Simulation summary

r2SCAN+rVV10 gives beta-tin(II) selenide (uniaxial strain ε = +1% along [001]) a hole conductivity effective mass (directional harmonic mean) of 0.102 m_0, a strain-induced change in total energy of 0.471 meV atom⁻¹ and a σ (uniaxial, tension positive) of 0.585 GPa. Experiment gives unstrained SnSe (orthorhombic, distorted NaCl, Pnma) a hole mass of 0.15 m_e.

LDA gives C7Cl5N [No. 7] (remark: doubtful) a hole conductivity effective mass (directional harmonic mean) of 2.973 m_0.

PET-OMat-S (machine-learned potential) gives In3GaAsSb3 [No. 160] ((10-10) biaxial strain, ε = -1.6%) an atomic volume of 32.5 Å^3/atom.

r²SCAN gives Hf3Ni [No. 63] an electronic DOS in a window of about ±0.2 eV centered on the Fermi energy of 1.071 states/eV per atom.

PET-MAD-S 1.6 (machine-learned potential) predicts that Sc4InGaC2 [No. 166] has a heat of formation of -0.69 eV atom⁻¹.

MS-PBEl gives Cu2HgGeTe4 [No. 39] (remark: doubtful: it includes the strain energy of another functional's geometry) a total-energy difference E − E(ordered I-42m) of 51.72 meV atom⁻¹.

r²SCAN predicts that MgCd3S3Se [No. 47] ((100) biaxial strain, ε = -0.75%) has a calculated band gap of 0.47 eV.

r²SCAN gives Ag2CuAl2 [No. 139] an electronic DOS in a window of about ±0.2 eV centered on the Fermi energy of 0.270 states/eV per atom.

HSE06+D3 gives C2H8FN4O4P [No. 9] a cell parameter a of 6.563 Å, a unit-cell parameter b of 6.954 Å, a c-axis lattice parameter of 16.28 Å, a density ρ of 1.821 g/cm^3, a mean nearest-neighbour (NN) spacing of 1.151 Å and an angle between the a and c axes of the conventional cell of 97.22 deg. Experimentally, it has a = 6.657, b = 6.995, c = 16.288 Å (single crystal, 119.8 K, single-crystal X-ray diffraction, on the paper's own axes).

OFR2 gives TaAu [No. 123] an atomic volume of 17.1 Å^3/atom.

PET-OMAD-S (machine-learned potential) predicts that Sc4AsTeSeS [No. 10] has a bulk modulus K of 86 GPa.

HSE06 predicts that NaBaHgBi [No. 216] ((111)-plane biaxial strain: +1.5%, cell clamped out of plane) has a calculated smallest direct gap of 1.046 eV, a strain-induced change in total energy of 2.097 meV atom⁻¹ and a mean in-plane stress σ∥ (positive = tensile) of 0.771 GPa.

TM predicts that CaMn2P2 [I4/mmm] (-1% biaxial strain in the (001) plane) has an electronic DOS in a window of about ±0.2 eV centered on the Fermi energy of 0.592 states/eV per atom, a spin polarization near the Fermi level of -41.33 % and a maximum local spin moment of 1.361 μ_B. Measurements on CaMn2P2 (P-3m1) find an ordered moment of 4.2 μB (for Mn, give or take 0.5, at a low temperature, by neutron diffraction, on a single crystal).

PET-MAD-S 1.6 (machine-learned potential) gives ordered Sn0.5Ge0.5Se [No. 12] (uniaxial strain ε = -1% along [0001]) an atomic volume of 24.8 Å^3/atom.

PBEsol gives Cs2USe4 [I4/mmm] an elastic modulus C13 of 8.69 GPa, an elastic modulus C33 of 35.33 GPa, an elastic modulus C44 of 3.44 GPa and a Poisson's ratio (Voigt–Reuss–Hill average) of 0.316.

MACE-MPA-0 (machine-learned potential) predicts that SnO2 [I-42d] has an elastic modulus C44 of 9.91 GPa, a Poisson's ratio (Voigt–Reuss–Hill average) of 0.316, an aggregate compressional wave velocity VP of 3.083 km s⁻¹, a polycrystalline transverse sound velocity of 1.600 km s⁻¹ and a Debye characteristic temperature from elastic data of 187.7 K. As measured, SnO2 (P42/mnm) has a Poisson's ratio of 0.29 (single crystal, Voigt-Reuss-Hill average of ultrasonic elastic constants) and a Debye temperature of 555 K (single crystal, from elastic constants, from ultrasonic elastic constants). As measured, SnO2 (rutile, P42/mnm) has a longitudinal speed of sound of 7.14 km/s (polycrystal) and a transverse speed of sound of 3.84 km/s.

r²SCAN predicts that AgGaS2 [P3m1] has a hole conductivity effective mass (directional harmonic mean) of 0.561 m_0.

HSE06 predicts that CdI2-type palladium ditelluride ((10-10) biaxial strain, ε = +3%) has an electronic DOS in a window of about ±0.2 eV centered on the Fermi energy of 0.368 states/eV per atom, a Fermi velocity averaged over the Fermi surface of 6.376 10⁵ m/s, a strain-induced change in total energy of 12.79 meV atom⁻¹ and a mean in-plane stress σ∥ (positive = tensile) of 2.561 GPa.

r2SCAN-L gives NaInAsH [P63mc] a calculated band gap of 1.23 eV.

r²SCAN predicts that Pb7SSe5Te [R3m] has an atomic volume of 29.8 Å^3/atom.

LDA gives Ru2Co2Cu2AlGa [No. 99] a magnetic moment of 0.34 μB per atom.

SevenNet-l3i5 (machine-learned potential) predicts that Nb2MoCrN4 [P-6m2] (remark: without LO-TO splitting) has a top zone-centre optical mode of 630 cm⁻¹.

PBEsol gives L12 Fe3Pt [No. 221] ((111) biaxial strain, ε = +1%) an atomic volume of 12.6 Å^3/atom. As measured, unstrained Fe3Pt (Pm-3m) has a volume of 14.49 Å³/atom (diffraction).

r2SCAN+D3(BJ) gives Bi4Se3Te3 [R-3m] a heat of formation of -0.34 eV atom⁻¹.